Q: What does r2SCAN give for a (10$\bar{1}$0)-oriented wurtzite OZn surface (space group P6$_{3}$mc, #186) (11.2 Å thick)?
A: The ionization potential is 5.99 eV.
Measurements on the (10-10) surface of OZn (P63mc) find an ionisation energy of 7.82 eV ((10-10) face).

Q: What does PBEsol give for a (001)-oriented cubic SnTe surface (6.3 Å thick)?
A: The mean distance to the nearest neighbour is 2.897 Å, the distance between the film's outermost nuclei is 3.177 Å and the shortest distance between two atoms is 2.897 Å.

Q: What does PBE give for CSi (space group Iba2, #45)?
A: The volume is 10.2 Å³ per atom.
Experiment gives CSi (R3m) a volume of 10.36 Å³/atom (diffraction).

Task: estimate the PBE result for a neutral Mo monovacancy in MoS$_{3}$ (space group Imma, #74) (simulation box of 32 atoms).
Answer: density of states within about 0.4 eV of the Fermi level 0.576 states/eV per atom

Q: What does HSE06@PBE give for the (100) surface of MgZnF4 (space group Cmmm) (13.4 Å film)?
A: The calculated smallest direct gap is 6.691 eV.

Task: estimate the PBE result for PtS$_{2}$Se$_{2}$Sn (space group C2/m, #12).
Answer: calculated band gap 0.22 eV

Task: estimate the PET-OMat-S (machine-learned potential) result for the (10-10) surface of wurtzite CdSe (space group P63mc) (14.9 Å film).
Answer: surface energy 0.24 J/m²

Q: What does GFN1-xTB (tight binding) give for Ge5C3 (space group P-43m)?
A: The bulk modulus is 121 GPa.

Task: estimate the PBE result for a NbBiTe4(100) slab (space group Pmn21, no. 31) (t_film = 3.8 Å).
Answer: calculated band gap 1.45 eV

Task: estimate the optB88-vdW result for a Nb dopant on a Hf site in HfSe$_{6}$TiZr (space group P3m1, #156) (1 of 4 replaced) (remark: doubtful: it includes the strain energy of another functional's geometry).
Answer: substitution energy 2.09 eV

Q: What does PBE give for the (111) surface of CuAl3 (space group Pm-3m) (6.8 Å film)?
A: The surface energy is 0.75 J/m².

Task: estimate the PBE+D3(BJ) result for a Sb dopant on a Te site in BiClTe (space group P6$_{3}$mc, #186) (+4.5% biaxial strain in the (0001) plane (indexed on the ordered cell), 12.5% Sb doping) (remark: doubtful).
Answer: lattice constant c 11.47 Å and change in volume per atom -1.484 %